Computed values

crystal  symmetry  case  method  remark  result  measured
ordered AlP0.5Sb0.5  R3m, no. 160  +2.25% uniaxial deformation along [0001]  HSE  -  mean transverse strain -0.460 %  -
brannerite-type MnV2O6  C2/m  -  HSE  -  calculated band gap 1.93 eV  band gap 1.31 eV (powder, diffuse reflectance)
MgHg2Zn3S6  P3m1  -  PET-OMAD-S+D3(BJ) (machine-learned potential)  -  shear modulus (Hill average) 20.71 GPa; Young's modulus (Hill average) 56.56 GPa; elastic constant C11 95.74 GPa; elastic constant C12 56.86 GPa; elastic constant C13 50.30 GPa; elastic constant C33 127.2 GPa  -
TiNi2  Fd-3m  -0.8% uniaxial strain along [001]  EAM (force field)  -  lowest optical phonon at the zone centre (negative if imaginary) 81.23 cm⁻¹  -
CaAuSb  P6_3mc, no. 186  -  SevenNet-l3i5 (machine-learned potential)  -  volume 25.2 Å³ per atom  CaAuSb (P63/mmc): volume 23.85 Å³/atom (diffraction)
Ti3Co2In3  P-62m, no. 189  -  r²SCAN  -  density of states within about 0.2 eV of the Fermi level 0.488 states/eV per atom  -
CaIrCu  Imma, no. 74  -  PET-OMAD-S (machine-learned potential)  -  shear modulus (Hill average) 55.38 GPa; Young's modulus (Hill average) 144.3 GPa; Poisson's ratio (Hill average) 0.303; longitudinal speed of sound in a polycrystal 4.457 km/s; transverse speed of sound in a polycrystal 2.371 km/s; elastic Debye temperature 309.1 K  -
Cu2ZnPbSe4  I-4  at 6 GPa  r²SCAN  -  volume 22.0 Å³ per atom  -
Mg7Ga  Fm-3m, no. 225  -  r²SCAN  -  formation energy -0.01 eV per atom  -
LaCu2GaGe  I4mm, no. 107  -  OFR2  -  calculated band gap 0.00 eV  -
VOCl2Br  C2/m, no. 12  -  r2SCAN+D3(BJ)  -  density 3.391 g/cm³; mean distance to the nearest neighbour 2.101 Å; lattice constant a 12.85 Å; lattice constant b 3.555 Å; lattice constant c 11.00 Å; β of the conventional cell 121.9 °  -
LaZn2GaAl  Imm2, no. 44  -  PET-OMat-S (machine-learned potential)  -  volume 20.0 Å³ per atom  -
Mg2ZrSO3  Cm  -  r²SCAN  -  mean electronic relative permittivity 3.992; long-wavelength refractive index (mean over directions) 1.998  -
LiCd2AlSe4  I-4  at 8 GPa  GGA-PBEsol  without LO-TO splitting  highest zone-center phonon 495 cm⁻¹  -
Co5Al4Sn  P4/mmm, no. 123  -  PBEsol+SOC  -  density of states within about 0.2 eV of the Fermi level 0.516 states/eV per atom  -
CSi7  Pm  -  GGA-PBEsol  -  density of states within about 0.2 eV of the Fermi level 0.090 states/eV per atom  -
Zn2GeO4  I-42d  at 9 GPa  GGA-PBEsol  without LO-TO splitting  highest zone-center phonon 767 cm⁻¹  Zn2GeO4 (R-3) at ambient pressure: highest zone-centre phonon 802 cm⁻¹ (micro-Raman)
SrMgCu2As2  P-3m1, no. 164  -  PET-OMat-S (machine-learned potential)  -  elastic constant C44 14.24 GPa; Poisson's ratio (Hill average) 0.342; longitudinal speed of sound in a polycrystal 4.160 km/s; transverse speed of sound in a polycrystal 2.037 km/s; elastic Debye temperature 253.1 K  -
Zr4Al5B3  P-6m2  -  HSE  -  density of states within about 0.4 eV of the Fermi level 0.121 states/eV per atom; highest zone-centre vibration of the computed cell 627.0 cm⁻¹  -
PtTa2S3Se3  P3m1, no. 156  -  rVV10  -  volume 21.5 Å³ per atom  -
copper(I) phosphate  P-43m, no. 215  -  r²SCAN  -  density 5.306 g/cm³; mean distance to the nearest neighbour 1.754 Å; lattice constant a 4.471 Å; mean distance from the O site to its 4 nearest neighbours 1.960 Å  -
MoPd3  I4/mmm, no. 139  -  EAM (force field)  -  lowest optical phonon at the zone centre (negative if imaginary) 123.4 cm⁻¹  -
Al4BAs4Sb  R3m  -  r²SCAN  -  density 4.008 g/cm³; mean distance to the nearest neighbour 2.375 Å; lattice constant a 3.973 Å; lattice constant c 49.12 Å; mean distance from the Al site to its 4 nearest neighbours 2.479 Å  -
HfAu3  R-3m, no. 166  -  r2SCAN+D3(BJ)  -  density of states within about 0.4 eV of the Fermi level 0.888 states/eV per atom  -